HfWS4 (P-6m2, No. 187), lattice fixed to that of WMoS4; r2SCAN+D3(BJ); N(E) within ~0.2 eV of EF: 0.141 states/eV per atom
Pt4V3Ta (Pmm2, No. 25); DFT (PBEsol); N(E) within ~0.2 eV of EF: 0.754 states/eV per atom
Al2Ru3B2 (Cmmm, No. 65); r2SCAN+SOC; N(E) within ~0.2 eV of EF: 0.360 states/eV per atom
MnGe (P213), spins up-up-down-down; DFT (PBEsol); N(E) within ~0.2 eV of EF: 1.123 states/eV per atom; maximum local spin moment: 1.142 μB; energy difference ΔE with respect to the FM-initialised solution: 73.94 meV per Mn atom [measured: MnGe (B20, P213): ordered moment 1.81 μB (for Mn, neutron powder diffraction)]
BiSc2Y2Se3 (Cmmm, No. 65); BEEF-vdW; N(E) within ~0.2 eV of EF: 0.525 states/eV per atom
Ni2YP2 (P4/nmm, No. 129); DFT-LDA; N(E) within ~0.2 eV of EF: 0.322 states/eV per atom
Nb3Si2 (P4/mbm, No. 127), (110) biaxial strain, ε = -2%; MN15-L; N(E) within ~0.2 eV of EF: 0.654 states/eV per atom
Co2Cu3Ni3 (Pm); DFT-LDA; N(E) within ~0.2 eV of EF: 1.042 states/eV per atom; DOS spin polarization near EF: -67.88 %; maximum local spin moment: 1.600 μB